Simulation summary

* ordered Hf0.5Zr0.5Se2 (I-4m2), at 4.5 gigapascals: MACE-MPA-0 (machine-learned potential) (remark: without LO-TO splitting) maximum zone-center phonon frequency (no LO-TO splitting) 160 1/cm
* Ge1 O4 Zr1 (P-4m2): MACE-MPA-0 (machine-learned potential) (remark: without LO-TO splitting) maximum zone-center phonon frequency (no LO-TO splitting) 670 1/cm; vs measured: Ge1 O4 Zr1 (I41/a): highest zone-centre phonon 802 cm⁻¹ (powder, Raman spectroscopy)
* Nb2 O5 (Pmmn), uniaxial strain ε = -2% along [001]: PBEsol (remark: without LO-TO splitting) maximum zone-center phonon frequency (no LO-TO splitting) 967 1/cm; vs measured: unstrained Nb2 O5 (H, P2/m): highest zone-centre phonon 995 cm⁻¹ (298 K)
* Hf1 Pt1 S2 Se2 (Pm), applied [010]–[100] shear of +1.5%: PBE+D3(BJ) (remark: without LO-TO splitting) maximum zone-center phonon frequency (no LO-TO splitting) 327 1/cm
* Ge1 Hf1 Se8 Si2 (P3m1): MACE-MPA-0 (machine-learned potential) (remark: without LO-TO splitting) maximum zone-center phonon frequency (no LO-TO splitting) 431 1/cm
* cubic ZrH2: LDA (remark: without LO-TO splitting) maximum zone-center phonon frequency (no LO-TO splitting) 1258 1/cm
* alpha-GeTe: PBEsol (remark: without LO-TO splitting) maximum zone-center phonon frequency (no LO-TO splitting) 124 1/cm; vs measured: highest zone-centre phonon 123 cm⁻¹ (rhombohedral, A1 mode, Raman)
* ordered Al0.5In0.5N (Cmmm): PBEsol (remark: without LO-TO splitting) maximum zone-center phonon frequency (no LO-TO splitting) 701 1/cm